{"compound": "Na8Cu4Ti4S15Cl", "space_group": "P-6m2", "method": "PBEsol", "unit-cell edge length a [Å]": 8.032, "cell parameter along the c axis [Å]": 11.70}
{"compound": "ScAlO3", "space_group": "C2/m", "method": "PBE", "unit-cell edge length a [Å]": 12.74, "lattice parameter b [Å]": 3.137, "cell parameter along the c axis [Å]": 5.890, "density ρ [g cm⁻³]": 3.457, "mean nearest-neighbour distance [Å]": 1.842, "β (conventional cell) [degrees]": 101.8, "measured": "ScAlO3 (perovskite, Pnma): density = 4.28 g/cm³"}
{"compound": "KNiPS4", "space_group": "P42/mnm", "system": "point defect Ba(K), 1 in 4", "method": "PBEsol", "unit-cell edge length a [Å]": 8.269, "cell parameter along the c axis [Å]": 10.50, "mean dopant–neighbour distance over the 8 closest atoms [Å]": 3.262}
{"compound": "Ba2HfZrO6", "space_group": "Fm-3m", "system": "point defect Cs(Ba), 1 in 8", "method": "PBE", "unit-cell edge length a [Å]": 8.454, "mean dopant–neighbour distance over the 12 closest atoms [Å]": 3.077, "relative change in mean atomic volume [%]": 0.603}
{"compound": "4H-Au", "space_group": "P63/mmc", "method": "LDA", "unit-cell edge length a [Å]": 2.841, "cell parameter along the c axis [Å]": 9.490, "density ρ [g cm⁻³]": 19.72, "mean nearest-neighbour distance [Å]": 2.841, "mean nearest-neighbour (NN) distance of gold for a coordination number of 12 [Å]": 2.863, "measured": "Au (Fm-3m): density = 19.3 g/cm³ (pure)"}
{"compound": "InGaPSb", "space_group": "R3m", "system": "Cd substituting for Ga, 1 in 7", "method": "PBE", "unit-cell edge length a [Å]": 4.265, "cell parameter along the c axis [Å]": 21.67, "mean dopant–neighbour distance over the 4 closest atoms [Å]": 2.721, "relative change in mean atomic volume [%]": 0.132}
{"compound": "CdZnSeTe", "space_group": "R3m", "method": "PBEsol", "unit-cell edge length a [Å]": 4.302, "cell parameter along the c axis [Å]": 21.04}
{"compound": "WMo3Co4", "space_group": "P-6m2", "system": "point defect Pt(Co) (next to 6 Co, 3 Mo and 3 W), 6.25% Pt", "method": "PBE", "remark": "doubtful", "unit-cell edge length a [Å]": 2.710, "cell parameter along the c axis [Å]": 16.93, "mean dopant–neighbour distance over the 12 closest atoms [Å]": 2.709, "relative change in mean atomic volume [%]": 1.000}
{"compound": "orthorhombic PbHfO3", "space_group": "Pbam", "method": "PBEsol", "unit-cell edge length a [Å]": 5.839, "lattice parameter b [Å]": 11.70, "cell parameter along the c axis [Å]": 8.151, "measured": "a = 5.858, b = 11.722, c = 8.225 Å (diffraction, on the paper's own axes)"}
{"compound": "α-W", "system": "point defect Mn(W), 1 in 32", "method": "PBEsol", "unit-cell edge length a [Å]": 3.146, "mean dopant–neighbour distance over the 8 closest atoms [Å]": 2.708, "relative change in mean atomic volume [%]": -0.719}
{"compound": "BiSbSeTe2", "space_group": "R3m", "system": "point defect Sn(Sb), 25% Sn", "method": "PBE+D3(BJ)", "unit-cell edge length a [Å]": 4.235, "cell parameter along the c axis [Å]": 29.45, "mean dopant–neighbour distance over the 6 closest atoms [Å]": 3.093, "relative change in mean atomic volume [%]": -0.388}
{"compound": "CoCu4", "space_group": "C2/m", "system": "point defect Ni(Cu) (next to 2 Co and 10 Cu), 8.33% Ni", "method": "PBEsol", "unit-cell edge length a [Å]": 8.325, "lattice parameter b [Å]": 2.472, "cell parameter along the c axis [Å]": 6.141, "mean dopant–neighbour distance over the 12 closest atoms [Å]": 2.496, "relative change in mean atomic volume [%]": -0.606}
{"compound": "γ-NaFeO2", "method": "PBEsol", "unit-cell edge length a [Å]": 5.557, "cell parameter along the c axis [Å]": 7.079, "measured": "a = 5.631, c = 7.377 Å (γ, 1373 K, neutron powder diffraction)"}
{"compound": "ScIn3O6", "space_group": "R3", "system": "point defect Zn(In) (site 3 of 3), 1 in 12", "method": "LDA", "unit-cell edge length a [Å]": 5.396, "cell parameter along the c axis [Å]": 14.32, "mean dopant–neighbour distance over the 6 closest atoms [Å]": 2.109, "relative change in mean atomic volume [%]": -1.064}
{"compound": "YSc2N3", "space_group": "I4/mmm", "system": "C substituting for N (next to 5 Sc and 1 Y), 1 in 15", "method": "r2SCAN", "unit-cell edge length a [Å]": 3.314, "cell parameter along the c axis [Å]": 13.91, "mean dopant–neighbour distance over the 6 closest atoms [Å]": 2.362, "relative change in mean atomic volume [%]": 0.775}
{"compound": "chalcopyrite LiGaSe2", "method": "r2SCAN", "unit-cell edge length a [Å]": 5.875, "cell parameter along the c axis [Å]": 10.82, "density ρ [g cm⁻³]": 4.174, "mean nearest-neighbour distance [Å]": 2.448, "shortest interatomic contact [Å]": 2.415, "measured": "a = 5.861, c = 10.728 Å (powder X-ray diffraction); LiGaSe2 (Pna21): density = 4.24 g/cm³ (single crystal, calculated from X-ray cell)"}
{"compound": "InAl5As6", "space_group": "P-3m1", "system": "point defect P(As) (site 2 of 3), 1 in 18", "method": "PBE", "unit-cell edge length a [Å]": 3.824, "cell parameter along the c axis [Å]": 18.40, "mean dopant–neighbour distance over the 6 closest atoms [Å]": 2.586, "relative change in mean atomic volume [%]": -0.742}
{"compound": "Li2Ca", "space_group": "Fd-3m", "method": "PBEsol", "unit-cell edge length a [Å]": 8.672, "measured": "a = 8.856 Å (diffraction)"}
{"compound": "NbWS2Te2", "space_group": "P3m1", "method": "PBE+D3(BJ)", "unit-cell edge length a [Å]": 3.391, "cell parameter along the c axis [Å]": 12.75}
{"compound": "Mg3Cd", "system": "film with its surfaces parallel to the (0001) planes, about 10 Å thick", "method": "PBE", "unit-cell edge length a [Å]": 6.299, "mean nearest-neighbour distance [Å]": 3.137, "thickness between the outermost atoms [Å]": 7.919}
{"compound": "Ga3AlGeO8", "space_group": "Cm", "method": "PBEsol", "unit-cell edge length a [Å]": 12.15, "lattice parameter b [Å]": 2.998, "cell parameter along the c axis [Å]": 9.353}
{"compound": "CdZnO2", "space_group": "R-3m", "system": "point defect Cl(O), 7.14% Cl", "method": "r2SCAN", "unit-cell edge length a [Å]": 3.231, "cell parameter along the c axis [Å]": 15.92, "mean dopant–neighbour distance over the 6 closest atoms [Å]": 2.572, "relative change in mean atomic volume [%]": 6.058}
{"compound": "La5Bi3", "space_group": "P63/mcm", "system": "Sn substituting for Bi, 8.33% Sn", "method": "PBEsol", "unit-cell edge length a [Å]": 9.596, "cell parameter along the c axis [Å]": 6.605, "mean dopant–neighbour distance over the 11 closest atoms [Å]": 3.493, "relative change in mean atomic volume [%]": -0.092}
{"compound": "half-Heusler LiCdAs", "space_group": "F-43m", "method": "PBE", "unit-cell edge length a [Å]": 6.329, "density ρ [g cm⁻³]": 5.089, "mean nearest-neighbour distance [Å]": 2.741, "mean nearest-neighbour (NN) distance of cadmium for a coordination number of 4 [Å]": 2.741}